Calculated properties

[r2SCAN+rVV10] MgY₂Ni (Cmmm, No. 65): density of states within about 0.4 eV of the Fermi level = 0.706 states/eV per atom
[PET-OMat-S (machine-learned potential)] SnB₂TiS₆ (R-3, No. 148), -0.5% biaxial strain parallel to (0001) (remark: without LO-TO splitting): highest zone-center phonon frequency = 800 cm⁻¹
[HSE06] Fe₂NiZnN (P4/mmm, No. 123): largest spin moment on one atom = 2.854 μB
[r²SCAN] FrRbAg₂Te₂ (P-3m1, No. 164), at a pressure of 3 GPa: volume = 33 Å³ per atom
[r²SCAN] Cd₄GeS₅ (I4/mmm, No. 139): density = 5.621 g/cm³, mean distance to the nearest neighbour = 2.717 Å, lattice constant a = 3.846 Å, lattice constant c = 27.26 Å, mean distance from the Ge site to its 6 nearest neighbours = 2.718 Å
[SevenNet-0 (machine-learned potential)] TaRu₄CN₄ (P3m1, No. 156): volume = 12 Å³ per atom
[r2SCAN-L] AgCuAsO₄ (I-4, No. 82), +3% [100]/[001] shear strain: largest spin moment on one atom = 0.598 μB
[PBEsol] ZnTe (F-43m, No. 216) (remark: doubtful): mean electronic relative permittivity = 9.113, long-wavelength refractive index (mean over directions) = 3.019 [expt.: electronic permittivity = 7.28, refractive index = 3.1 (300 K, near the band gap, on its long-wavelength side)]
[PBEsol] scheelite-type ScVO₄ (I4₁/a, No. 88), -2% biaxial strain parallel to (110) (remark: without LO-TO splitting): highest zone-center phonon frequency = 845 cm⁻¹ [expt.: unstrained ScVO4 (I41/a): highest zone-centre phonon = 826.1 cm⁻¹ (powder, Raman)]
[r²SCAN] LiZn₂GaS₄ (I-42m, No. 121): volume = 20 Å³ per atom
[HSE06] NbWNiAl₃ (R3m, No. 160): calculated band gap = 0.0 eV
[LDA] AlTi₅ (P-6m2, No. 187), at a pressure of 10 GPa: density of states within about 0.2 eV of the Fermi level = 0.935 states/eV per atom
[PET-OMat-S (machine-learned potential)] double perovskite Sr₂AlTaO₆, +2.4% [001] uniaxial strain, lateral dimensions fixed: lowest optical phonon at the zone centre (negative if imaginary) = -30.14 cm⁻¹
[TM] Sc2PtPd (P4/mmm): density of states within about 0.2 eV of the Fermi level = 0.610 states/eV per atom, mean Fermi velocity = 6.325 10⁵ m/s
[PBEsol] BaSr₂CaPd (P4/mmm, No. 123): elastic constant C33 = 38.38 GPa, elastic constant C44 = 10.35 GPa, resistivity times mean free path, ρλ (mean over directions) = 29.46 10⁻¹⁶ Ω m², resistivity times mean free path, ρλ (in the basal plane) = 34.21 10⁻¹⁶ Ω m², resistivity times mean free path, ρλ (along c) = 23.05 10⁻¹⁶ Ω m², Poisson's ratio (Hill average) = 0.279
[LDA] NiAs-type ScTe, uniaxial strain ∥ [1-100]: +2% (remark: doubtful): mean Fermi velocity = 3.064 10⁵ m/s